When Al3 In1 P3 Sb1 (#25) (+3% (001) biaxial strain) is calculated with hybrid DFT (HSE06), the calculated Eg^dir is 1.599 eV, the energy difference ΔE with respect to the unstrained lattice is 14.30 meV per atom and the average in-plane normal stress (+ tensile, − compressive) is 3.127 GPa. When As1 Ga5 P2 Sb2 (#119) is calculated with hybrid DFT (HSE06), the electron band mass is 0.08 m_0. When Pt3 Si1 (#12) is calculated with DFT-PBEsol, the lattice parameter along the a axis is 7.704 Å, the unit cell dimension b is 7.776 Å, the c-axis lattice parameter is 5.379 Å, the D_calc is 17.44 g/cm^3, the average nearest-neighbor distance ⟨dNN⟩ is 2.395 Å and the ∠(a, c) of the conventional cell is 133.5 °. In the lab, Pt3 Si1 (C2/m) shows a = 7.724, b = 7.767, c = 5.39 Å (on the paper's own axes) and a density of 17.56 g/cm³ (α, low-temperature, GePt3 type). When As2 Bi1 Ca4 Cu4 Sb1 (#44) is calculated with hybrid DFT (HSE06), the formation energy from the elements is -0.79 eV atom⁻¹. When ScRhCoCd (Imm2) is calculated with DFT-PBEsol, the net spin moment is 0.07 μB per atom. We ran HSEsol on Ir4 Pd1 Pt3 (#139) (lattice fixed to that of Co₄PdPt₃) (remark: doubtful: it relaxed to a cell whose proportions differ from the given one's by over 8%) and found that its calculated band gap Eg is 0.00 eV. We ran PET-OMat-S (machine-learned potential) on La1 Pd4 Pt1 (#65) (remark: without LO-TO splitting) and found that its maximum zone-center phonon frequency (no LO-TO splitting) is 248 cm⁻¹. When L12 Mn3Ge (Pm-3m) (+1.2% uniaxial strain along [001]) is calculated with DFT (r2SCAN), the frequency of the lowest Γ-point optical mode (negative values denote imaginary frequencies) is 177.8 cm⁻¹. We ran optB88-vdW on Co1 La3 Sb1 (#221) and found that its frequency of the lowest Γ-point optical mode (negative values denote imaginary frequencies) is 42.78 cm⁻¹. When Al1 Dy1 Mg1 Pb2 (#156) is calculated with hybrid DFT (HSE06), the net spin moment is 0.89 μB per atom. We ran DFT-PBEsol on Ag1 Cu2 P1 S4 (#31) (+2.4% [010] uniaxial strain) (remark: without LO-TO splitting) and found that its maximum zone-center phonon frequency (no LO-TO splitting) is 489 cm⁻¹. When Ir3 Mg1 (#44) is calculated with PET-OMat-S (machine-learned potential), the bulk modulus K is 248 GPa.